Calculated properties

In experiments on undoped GeMgO3 (Pbca), the optical gap is 5.68 eV (polycrystal, 295 K, diffuse reflectance). GW (G₀W₀@r2SCAN) gives a niobium dopant on a germanium site (NbGe) in post-perovskite GeMgO3 in Cmcm (1 in 6) a calculated widest gap near the Fermi level of 2.514 eV and a calculated gap between filled and empty levels of 2.043 eV.
MACE-MPA-0 (machine-learned potential) gives La2Cu2SO3 in R-3m (remark: doubtful: the cell and its end members may not have kept one structure) an energy of mixing from LaCuO2 and LaCuS2 in the R-3m structure of 285.0 meV/atom.
DFT-r2SCAN gives a neutral Sc vacancy (site 1 of 2) in Sc3PdAg3O8 in C2/m (30-atom cell) a net spin moment of the cell of 3 μB and a largest spin moment on one atom of 0.371 μB.
HSEsol gives Cu5Sc in P6/mmm a density of states within about 0.4 eV of the Fermi level of 0.412 states/eV per atom, a shear modulus (Hill average) of 49.10 GPa, a Young's modulus (Hill average) of 130.1 GPa, an elastic constant C11 of 191.2 GPa, an elastic constant C12 of 87.59 GPa and an elastic constant C13 of 83.46 GPa.
DFT-PBEsol predicts that Al2Co2TaTi in Pm has a density of states within about 0.4 eV of the Fermi level of 0.683 states/eV per atom.
DFT (LDA) predicts that Al2Ni2PtRu in P4mm has a density of states within about 0.4 eV of the Fermi level of 0.869 states/eV per atom.
DFT-PBEsol predicts that the (10-10) face of Al4CuNi in P-3m1 (4.9 Å film) has a work function of 4.41 eV.
rev-vdW-DF2 predicts that Au3In4Sn2 in I-4m2 (remark: doubtful) has a density of states within about 0.4 eV of the Fermi level of 0.376 states/eV per atom.
HISS predicts that the (10-11) face of Hf2Sc2Zr in R-3m (8.2 Å film) has a density of states within about 0.2 eV of the Fermi level of 0.996 states/eV per atom.
SevenNet-l3i5 (machine-learned potential) predicts that Cu4Hf2Ni3 in C2/m has a volume of 13.1 Å³/atom.
SevenNet-0 (machine-learned potential) predicts that Ba5SrLa2In8 in I4/mmm has a bulk modulus of 28 GPa.
DFT-PBEsol predicts that Ga3NPSb in P3m1 has an energy of formation of -0.01 eV/atom.
DFT-PBEsol predicts that Cu2Lu2PbSe6Sr in Amm2 has a bulk modulus of 56 GPa.
DFT (LDA) gives the (100) surface of In2Ga3As4Sb in I-4m2 (8.4 Å film) (remark: doubtful: it includes the strain energy of another functional's geometry) a surface energy of 0.64 J/m2.
DFT-HSE06 gives Ge substituting for Al (site 2 of 3) in CoAl5 in P-3m1 (1 in 20) a density of states within about 0.4 eV of the Fermi level of 0.373 states/eV per atom.
DFT-HSE06 predicts that H6PtSr2 in Cmce has a volume of 12.2 Å³/atom.